Calculated properties

Formula	Space group	Method	Average volume per atom [Å³ per atom]	expt.
AgAlTe2	#122	r2SCAN	30.6	volume 29.31 Å³/atom (diffraction)
Zn2TeSe	#115	Stillinger-Weber (force field)	25.6	-